DFT results

## Ag₂O₇Ru₂ [Fd-3m]
r2SCAN+U results
bulk modulus K: 172 GPa

## Th7Co4Si9 [P-6]
DFT (r2SCAN) results
G-modulus: 59 GPa
elastic modulus (E): 151 GPa

## Eu₆O₁₂Te [R-3], (3-1-21) surface plane
DFT (r2SCAN) results
specific surface energy: 1.02 J m⁻²

## Al₈Cu₃GaO₁₅ [Cm]
DFT (r2SCAN) results
density: 4.53 g/cm3
cohesive energy: 5.87 eV per atom

## Na5CuP2 [P63/mmc]
DFT (r2SCAN) results
volume: 22.1 Å^3/atom

## lanthanum orthovanadate [I4₁/a]
r2SCAN+rVV10 results
magnetization M: 0.00 μ_B/atom

## Li4CuGa2SbS8 [Pmn21], (010) surface
r2SCAN+rVV10 results
specific surface energy: 0.37 J m⁻²

## TmIr [Pm-3m], elements: metals
DFT (r2SCAN) results
ΔE for the lowest-energy site swap of two unlike atoms: 4.89 eV

## C₆Cs [R-3m]
DFT (r2SCAN) results
ΔE_f: -0.07 eV per atom

## CrRb₃Se₄ [Pnma], (111) surface plane
r2SCAN+rVV10 results
vacuum work function: 3.56 eV

## Ni₃Pd₅Tc₆ [P-6], point defect V_Ni⁰
DFT (r2SCAN) results
M_tot(with vacancy) − M_tot(pristine): 0.00 Bohr magnetons

## CsRbSe₂ [P-62m]
hybrid DFT (HSE06) results
computed minimum direct band gap: 2.11 eV
computed electronic band gap E_g with SOC included: 1.91 eV

## Se₃ZnZr [P-3m1]
evGW0 results
computed VBM–CBM gap: 1.88 eV

## O₁₇Ti₉ [C2/m]
DFT (r2SCAN) results
volume: 11.4 Å^3/atom
expt.: O17Ti9 (P-1): volume = 10.45 Å³/atom (diffraction)

## Nb₄O₁₁ [P1]
DFT (r2SCAN) results
bulk modulus K: 79 GPa

## zirconium monoarsenide [R3m]
DFT-PBEsol results
ΔE_f: -1.19 eV per atom